First-principles data

alamosite-type lead metagermanate was studied in r²SCAN, where its volume equals 16 Å³ per atom. In the lab, PbGeO3 (P2/c) shows a volume of 15.95 Å³/atom (diffraction).